{"compound": "NbSi", "space_group": "Cmmm", "method": "TPSS", "volume [Å³/atom]": 15.8}
{"compound": "PtNF", "space_group": "P3m1", "system": "P = 2 GPa", "method": "HSE06", "calculated band gap [eV]": 1.52}
{"compound": "Ga3AlO6", "space_group": "Cm", "system": "+1.5% uniaxial strain along [001]", "method": "PBE", "electron effective mass [m_e]": 0.27}
{"compound": "Hf2CoPd2Si4", "space_group": "Imm2", "method": "PBEsol", "density of states within about 0.2 eV of the Fermi level [states/eV per atom]": 0.510}
{"compound": "YSc3In2N6", "space_group": "Pmm2", "method": "PBE", "lattice constant a [Å]": 3.298, "lattice constant b [Å]": 4.670, "lattice constant c [Å]": 9.818, "density [g/cm³]": 5.902, "mean distance to the nearest neighbour [Å]": 2.282}
{"compound": "Al6PAs2Sb3", "space_group": "P3m1", "method": "PET-OMat-S (machine-learned potential)", "remark": "without LO-TO splitting", "highest zone-center phonon [cm-1]": 418}
{"compound": "hafnium nickel tin", "space_group": "F-43m", "system": "at the lattice parameters of HfPdSn", "method": "r²SCAN", "lowest optical phonon at the zone centre (negative if imaginary) [cm⁻¹]": 137.2}
{"compound": "SbVCl4I4", "space_group": "Pmmm", "system": "+3% shear, axes [100] and [001]", "method": "PBE+D3(BJ)", "mean distance to the nearest neighbour [Å]": 2.556, "shortest distance from I to its first shell of neighbours [Å]": 2.741, "longest distance from I to its first shell of neighbours [Å]": 2.976}
{"compound": "ZrNi6Si6", "space_group": "P6/mmm", "method": "MACE-MPA-0 (machine-learned potential)", "bulk modulus [GPa]": 182}
{"compound": "Pd3Ni3GeSi2", "space_group": "Pm", "method": "MACE-MPA-0 (machine-learned potential)", "volume [Å³/atom]": 13.2}
{"compound": "Pt2Pd2GeSi3", "space_group": "Pm", "method": "PBEsol", "density of states within about 0.2 eV of the Fermi level [states/eV per atom]": 0.260}
{"compound": "AuCuPd", "space_group": "P2/m", "method": "PBE", "density of states at the Fermi level [states/eV per atom]": 0.323}
{"compound": "NdLaI4", "system": "two-dimensional (2D) nanosheet", "method": "PBEsol", "work function [eV]": 3.84}
{"compound": "Ti2W2VN5", "space_group": "I4mm", "method": "LAK", "remark": "doubtful: it includes the strain energy of another functional's geometry", "formation energy [eV/atom]": -0.83}
{"compound": "CdZnNbVO7", "space_group": "P1", "system": "-3% biaxial strain in the (001) plane", "method": "PBE", "volume [Å³/atom]": 14.1}
{"compound": "CaCd2", "space_group": "P63/mmc", "method": "PET-OMat-S (machine-learned potential)", "shear modulus (Hill average) [GPa]": 13.94, "Young's modulus (Hill average) [GPa]": 37.13, "elastic constant C11 [GPa]": 59.95, "elastic constant C12 [GPa]": 35.05, "elastic constant C13 [GPa]": 21.94, "elastic constant C33 [GPa]": 55.23}
{"compound": "HfZr3O8", "space_group": "I-42m", "system": "[001] axis strained uniaxially by +1.5%", "method": "PBEsol", "electron effective mass [m_e]": 0.84}
{"compound": "phenacite-type germanium nitride", "system": "+1% equibiaxial strain in (0001), other strain components zero", "method": "HSE06@PBE", "calculated smallest direct gap [eV]": 3.325}
{"compound": "hexagonal close-packed platinum", "method": "rSCAN", "mean Fermi velocity [10⁵ m/s]": 4.073}
{"compound": "Cd2In3ScO8", "space_group": "R-3m", "method": "MACE-MPA-0 (machine-learned potential)", "bulk modulus [GPa]": 128}
{"compound": "Ru2Ni6GeSi3", "space_group": "Pm", "method": "SevenNet-l3i5 (machine-learned potential)", "formation energy [eV/atom]": -0.46}
{"compound": "GST124", "system": "two-dimensional (2D) nanosheet", "method": "revPBE", "remark": "doubtful", "ionization potential [eV]": 4.51}
{"compound": "BaCaMgTeO6", "space_group": "F-43m", "method": "r²SCAN", "calculated band gap [eV]": 3.40}
{"compound": "Y2ScInN4", "space_group": "P2/m", "method": "PET-OMat-S (machine-learned potential)", "bulk modulus [GPa]": 165}
{"compound": "K2AuInI6", "space_group": "P4/mmm", "system": "P = 4 GPa", "method": "PBE", "lattice constant a [Å]": 5.676, "lattice constant c [Å]": 11.39, "density [g/cm³]": 5.213, "mean distance to the nearest neighbour [Å]": 3.033, "shortest distance from Au to its first shell of neighbours [Å]": 2.838, "longest distance from Au to its first shell of neighbours [Å]": 2.865}
{"compound": "MnFe2Ni9", "space_group": "P-3m1", "system": "(0001)-plane biaxial strain: -3%", "method": "PBEsol", "strain normal to the (0001) plane [%]": 1.733}
{"compound": "Ag2TeO3", "space_group": "C2/m", "method": "PBE", "remark": "doubtful", "hole mass (harmonic mean over directions) [m_e]": 1.329}
{"compound": "wurtzite BeTe", "space_group": "P63mc", "system": "+1.5% biaxial strain in the (0001) plane", "method": "PBE", "calculated band gap [eV]": 2.24, "experimental value": "unstrained BeTe (zincblende, F-43m): band gap = 2.7 eV"}
{"compound": "ScB7N8", "space_group": "Cmm2", "method": "PBE+D3(BJ)", "hole mass (harmonic mean over directions) [m_e]": 1.957}
{"compound": "ruthenium tetroxide", "space_group": "C2/c", "system": "P = 6 GPa", "method": "HSE06@PBE", "calculated smallest direct gap [eV]": 3.498}
{"compound": "Mo4S3O5", "system": "two-dimensional (2D) nanosheet", "method": "r²SCAN", "lowest optical phonon at the zone centre (negative if imaginary) [cm⁻¹]": 192.8}
{"compound": "LiBO2", "space_group": "P21/c", "method": "r²SCAN", "calculated band gap [eV]": 6.36, "experimental value": "optical gap = 7.56 eV (vacuum-UV transmission cutoff)"}